[vdW-DF-C09] Mo2SSe3 (Pmm2): calculated bandgap energy = 0.69 eV
[PET-OMat-S (machine-learned potential)] Pt5Ru (Cmmm): bulk elastic modulus = 240 GPa
[PBEsol] SnCa₂Ba₄GeTe₈ (C2/m) (remark: doubtful): hole effective mass (harmonic mean over directions) = 0.695 mₑ
[HSE06] Al₆Cu₃Ni₂Co (Pm), +1.5% biaxial strain in the (001) plane: calculated bandgap energy = 0.00 eV
[r²SCAN] Al₂CoSO₈ (Cmmm), -0.8% biaxial strain in the (001) plane: volume = 8.3 Å³ per atom
[r²SCAN] Hg₂Zn₃S₄Se (I4̄m2): lattice parameter a = 3.961 angstrom, c-axis length = 28.78 angstrom, D_calc = 5.918 g cm⁻³, avg. NN distance rNN = 2.423 angstrom
[PBEsol] TlK₂PO₄ (Imm2), +1.5% biaxial strain in the (001) plane, other dimensions held (remark: doubtful): hole effective mass (harmonic mean over directions) = 1.378 mₑ
[LDA] AlIrTaLi (F4̄3m): volume = 13.9 Å³ per atom
[LDA] InHg₂AgSe₄ (P1) (remark: doubtful: it includes the strain energy of another functional's geometry): ΔE vs. I4̄2m order = 6.143 meV atom⁻¹
[PBEsol] Ag4SeF2 (P21/m): volume = 16.9 Å³ per atom
[MACE-MPA-0 (machine-learned potential)] ZnSnPb₅S₇ (R3m): min. optical phonon freq. at Γ (imag. as negative) = -38.02 cm-1
[r²SCAN] zirconium(IV) telluride (R3̄m): average electron speed at the Fermi level = 4.305 10⁵ m/s
[PBEsol+U] niobium(II) oxide (P4/nmm): electronic density of states near the Fermi level (within about 0.2 eV) = 0.728 states/eV per atom, average electron speed at the Fermi level = 3.370 10⁵ m/s
[MACE-MPA-0 (machine-learned potential)] uranium monoarsenide (P6₃/mmc), started as wurtzite: volume = 30.4 Å³ per atom; vs experiment: UAs (Fm-3m): volume = 23.96 Å³/atom (diffraction)
[HSE06] PtFe₂ (P3̄m1), at 10 GPa: net magnetic moment μ = 2.31 μ_B/atom
[PET-OMat-S (machine-learned potential)] CaPb₂NP (P4/mmm): single-crystal elastic constant C44 = 20.72 GPa, Hill-averaged Poisson ratio = 0.348, longitudinal wave velocity of the polycrystalline aggregate = 3.472 km s⁻¹, transverse elastic wave velocity in the polycrystal = 1.677 km s⁻¹, Debye temperature from elastic constants = 195.6 K